At the EAM (force field) level, L12 Pt$_{3}$Ti shows a Hill shear modulus of 47.57 GPa, a Hill-averaged Young's modulus of 133.1 GPa, a single-crystal elastic constant C11 of 261.2 GPa, a single-crystal elastic constant C12 of 199.1 GPa, a single-crystal elastic constant C44 of 63.32 GPa and an isotropic Poisson ratio (VRH) of 0.399.

At the PBE0@PBE level, a two-dimensional (2D) nanosheet of BiSbSe$_{2}$Te (+2% biaxial strain in its plane) shows a calculated E$_{g}$ (direct) of 2.141 eV.

Experimentally, GeO2 (P3221) has a band gap of 6.6 eV (hexagonal, quartz type). According to GW (G0W0 from PBE), alpha-quartz germanium dioxide [P3$_{2}$21, trigonal] has a calculated E$_{g}$ (direct) of 5.909 eV.

At the PBE+U level, AlFeY$_{2}$O$_{6}$ [Fm$\bar{3}$m, cubic] (at 10 GPa) shows a net magnetic moment μ of 0.50 μB per atom.

In experiments on unstrained LaAlO3 (R-3c), the band gap is 5.6 eV (single crystal, optical measurement). At the HSE06@PBE level, cubic lanthanum aluminate (-1.5% uniaxial strain along [111]) shows a calculated E$_{g}$ (direct) of 5.245 eV.

When unstrained SiC (3-layer polytype, F-43m) is measured, the highest zone-centre phonon is 795 cm⁻¹ (Raman). According to DFT (PBE), 4H-silicon carbide (+3.6% biaxial strain in the (0001) plane, other dimensions held) (remark: without LO-TO splitting) has a highest optical phonon frequency at Γ of 859 cm⁻¹.

Measurements on unstrained CdGeP2 (I-42d) find a volume of 22.15 Å³/atom (diffraction). According to PET-OMat-S (machine-learned potential), cadmium germanium phosphide [R3m, rhombohedral] (-3% biaxial strain in the (0001) plane) has a volume of 22.9 Å^3/atom.

According to AM05, TiHfCN [R3m] has an electronic DOS in a window of about ±0.2 eV centered on the Fermi energy of 0.311 states/eV per atom and a mean Fermi velocity ⟨v$_{F}$⟩ of 6.457 10⁵ m/s.

At the PET-MAD-S 1.6 (machine-learned potential) level, Si2CN [R-3m] shows a K$_{0}$ of 225 GPa.

At the PET-OMAD-S+D3(BJ) (machine-learned potential) level, Cd$_{5}$SSe$_{2}$Te$_{2}$ [Imm2, orthorhombic] shows a frequency of the lowest Γ-point optical mode (negative values denote imaginary frequencies) of 24.83 cm⁻¹.

At the rSCAN level, AlScN$_{2}$ [R$\bar{3}$m, rhombohedral] (+3% uniaxial strain along [11-20], other dimensions held) shows a calculated electronic band gap of 1.12 eV.

According to revPBE, In$_{2}$SbP [P$\bar{4}$m2, tetragonal] (remark: doubtful) has a single-crystal elastic constant C44 of 28.51 GPa, an isotropic Poisson ratio (VRH) of 0.291, an empirical-model Hv of 3.100 GPa, a longitudinal sound velocity v$_{l}$ (polycrystalline) of 3.747 km s⁻¹, a polycrystalline shear wave velocity of 2.034 km s⁻¹ and a Debye temperature Θ$_{D}$ from the average sound velocity of 212.8 K.

According to LDA (VWN), L12 yttrium trialuminide [Pm$\bar{3}$m, cubic] has an electronic DOS in a window of about ±0.2 eV centered on the Fermi energy of 0.323 states/eV per atom and a mean Fermi velocity ⟨v$_{F}$⟩ of 7.585 10⁵ m/s.

In the lab, ZnTe (P63mc) shows a volume of 27.59 Å³/atom (diffraction). According to revPBE+D3, hexagonal zinc telluride [P6$_{3}$mc, hexagonal] has a volume of 28.1 Å^3/atom.

At the DFT (PBEsol) level, B5AlSb6 [Cm] shows a volume of 19.6 Å^3/atom.

According to DFT (r2SCAN), GaIn$_{2}$AsSb$_{2}$ [Imm2, orthorhombic] (+1.2% biaxial strain in the (010) plane) (remark: without LO-TO splitting) has a highest optical phonon frequency at Γ of 218 cm⁻¹.